Simulation summary

HSE06+D3 run on LiTlCl4 (C2/m) finished: theoretical band gap = 3.4 eV
r2SCAN run on β-U3O8 finished: theoretical widest gap near the Fermi level = 1.417 eV, theoretical gap between filled and empty levels = 0.570 eV [experiment: U3O8 (Amm2): band gap = 1.89 eV (film, UV-vis spectroscopy)]